When rock-salt HfN in Fm-3m is calculated with DFT (r2SCAN), the cell volume per atom is 12 Å³/atom. In the lab, HfN (Fm-3m) shows a volume of 11.53 Å³/atom (diffraction).